{"compound": "trigonal GeNiPdPt2Si", "space_group": "P3m1, no. 156", "system": "(3+3) SL", "method": "DFT (PBEsol)", "mean density of states in a window of roughly ±0.4 eV centred on E_F [states/eV per atom]": 0.334}
{"compound": "orthorhombic CoMn2Ni", "space_group": "Cmmm, no. 65", "method": "PET-OMat-S (machine-learned potential)", "E_form [eV atom⁻¹]": 0.02}
{"compound": "hexagonal AlMo2N", "space_group": "P-6m2, no. 187", "method": "PET-MAD-S 1.6 (machine-learned potential)", "Hill shear modulus [GPa]": 137.8, "E_VRH [GPa]": 335.4, "elastic constant C11 [GPa]": 346.6, "elastic constant C12 [GPa]": 106.9, "elastic constant C13 [GPa]": 94.72, "elastic constant C33 [GPa]": 514.2}
{"compound": "orthorhombic Al2Co2CuIn2Ni", "space_group": "Pmm2, no. 25", "system": "(1+1) SL", "method": "DFT-LDA", "mean density of states in a window of roughly ±0.4 eV centred on E_F [states/eV per atom]": 0.531, "max. atomic spin moment m_s [μ_B]": 0.017}
{"compound": "monoclinic F2SSeY2", "space_group": "P2/c, no. 13", "system": "(2+2) SL", "method": "r2SCAN meta-GGA", "E_form [eV atom⁻¹]": -3.23}
{"compound": "orthorhombic Ir10TaTi", "space_group": "Pmma, no. 51", "system": "(2+2) SL", "method": "r2SCAN meta-GGA", "average nearest-neighbor distance around Ta (CN = 12) [angstrom]": 2.742}
{"compound": "monoclinic IrPtSi2", "space_group": "P2_1/c, no. 14", "system": "(2+2) SL", "method": "MACE-MPA-0 (machine-learned potential)", "E_form [eV atom⁻¹]": -0.72}
{"compound": "orthorhombic Fe2Ni5Pd5", "space_group": "Pmma, no. 51", "system": "(2+2) SL", "method": "r2SCAN meta-GGA", "mean density of states in a window of roughly ±0.4 eV centred on E_F [states/eV per atom]": 0.760, "DOS spin polarization near E_F [%]": -61.74, "max. atomic spin moment m_s [μ_B]": 3.395}
{"compound": "orthorhombic Co3NiSr4", "space_group": "Pmm2, no. 25", "method": "BEEF-vdW", "magnetization M [μ_B/atom]": 0.30}
{"compound": "B31 GeRh", "method": "AM05", "remark": "doubtful: it includes the strain energy of another functional's geometry", "E_form [eV atom⁻¹]": -0.59, "observed": "formation enthalpy = -110 kJ/mol (by direct synthesis calorimetry)"}
{"compound": "monoclinic InNb2O8Sc", "space_group": "P2, no. 3", "system": "(1+1) SL", "method": "r2SCAN meta-GGA", "remark": "doubtful", "hole eff. mass (directional harmonic avg.) [m0]": 2.350}
{"compound": "tetragonal CoGe2Ni3", "space_group": "P4mm, no. 99", "method": "DFT (PBEsol)", "E_form [eV atom⁻¹]": -0.27}
{"compound": "tetragonal As4BeHgSi2", "space_group": "I-4, no. 82", "method": "HSE06 hybrid DFT", "atomic volume [A^3/atom]": 21.3}
{"compound": "orthorhombic SSeY", "space_group": "Pmmn, no. 59", "system": "(2+2) SL", "method": "r²SCAN-L", "hole eff. mass (directional harmonic avg.) [m0]": 0.490, "median optical excitation energy [eV]": 5.114}
{"compound": "orthorhombic Pt3Rb2Se4", "space_group": "Fmmm, no. 69", "method": "MS2", "hole eff. mass (directional harmonic avg.) [m0]": 0.801}
{"compound": "SrZrAs2", "space_group": "P63/mmc", "method": "rSCAN", "mean density of states in a window of roughly ±0.4 eV centred on E_F [states/eV per atom]": 0.167}
{"compound": "cubic Ag4BiSb", "space_group": "F-43m, no. 216", "method": "PET-OMAD-S (machine-learned potential)", "atomic volume [A^3/atom]": 20.4}
{"compound": "tetragonal CoFeMoPt", "space_group": "P4/nmm, no. 129", "system": "(1+1) SL", "method": "PBEsol+SOC", "magnetization M [μ_B/atom]": 0.90}
{"compound": "cubic CaCuSb", "space_group": "F-43m, no. 216", "method": "r²SCAN-L", "atomic volume [A^3/atom]": 23.0, "observed": "CaCuSb (P63/mmc): volume = 23.29 Å³/atom (diffraction)"}
{"compound": "BaTiS3", "space_group": "Pm-3m", "method": "WC", "remark": "doubtful: it includes the strain energy of another functional's geometry", "E_form [eV atom⁻¹]": -1.71}
{"compound": "HfPtCo2Ni2", "space_group": "P-4m2", "system": "4 + 4 superlattice", "method": "DFT (PBEsol)", "magnetization M [μ_B/atom]": 0.49}
{"compound": "tetragonal GeS4Si", "space_group": "I-4, no. 82", "system": "(1+1) SL", "method": "DFT (PBEsol)", "average high-frequency dielectric constant": 5.867, "polarization-averaged long-wavelength refractive index": 2.422, "Δn (n_e − n_o)": 0.051}
{"compound": "monoclinic CdSe2Te", "space_group": "C2/m, no. 12", "method": "DFT-LDA", "mean density of states in a window of roughly ±0.4 eV centred on E_F [states/eV per atom]": 0.233}
{"compound": "MgZnPd6Cu4", "space_group": "P-3m1", "system": "1 + 1 superlattice", "method": "SevenNet-l3i5 (machine-learned potential)", "atomic volume [A^3/atom]": 14.2}
{"compound": "tetragonal Fe2NiPt3", "space_group": "P4/mmm, no. 123", "method": "HSE06 hybrid DFT", "magnetization M [μ_B/atom]": 1.48}
{"compound": "antiperovskite Sr3SnO", "space_group": "Pm-3m", "method": "DFT (PBEsol)", "E_form [eV atom⁻¹]": -1.58}
{"compound": "hexagonal LaCmCl6", "space_group": "P-6, no. 174", "method": "r2SCAN meta-GGA", "remark": "doubtful: it includes the strain energy of another functional's geometry", "E_form [eV atom⁻¹]": -2.65}
{"compound": "orthorhombic CsPdSe2Tl", "space_group": "Imm2, no. 44", "method": "MACE-MPA-0+D3(BJ) (machine-learned potential)", "E_form [eV atom⁻¹]": -0.63}
{"compound": "orthorhombic GeLa2SiTiZr", "space_group": "P222, no. 16", "system": "(2+2) SL", "method": "PBEsol+DMFT", "largest paramagnetic-state d-shell local moment at long times [μ_B]": 0.441, "maximum equal-time d-shell moment [μ_B]": 1.676, "mass enhancement m*/m": 1.134}
{"compound": "monoclinic PtSnZr2", "space_group": "C2/m, no. 12", "system": "(4+4) SL", "method": "DFT (PBEsol)", "E_form [eV atom⁻¹]": -0.77}
{"compound": "Pb2Bi2S5", "system": "sheet, two layers, parallel, S over Bi", "method": "sX-LDA", "remark": "doubtful: the run may have ended in a false, metastable or unconverged electronic or spin state", "EA [eV]": 5.51}
{"compound": "hexagonal BaCaGe2Hg2", "space_group": "P-6m2, no. 187", "system": "(2+2) SL", "method": "PET-MAD-S 1.6 (machine-learned potential)", "Hill shear modulus [GPa]": 28.22, "E_VRH [GPa]": 70.22, "Poisson's ratio ν_H in the Hill approximation": 0.244, "longitudinal sound speed in the polycrystalline material [km/s]": 3.348, "S-wave velocity of the polycrystalline material [km/s]": 1.948, "elastic-constant Debye temperature T_D [K]": 214.7}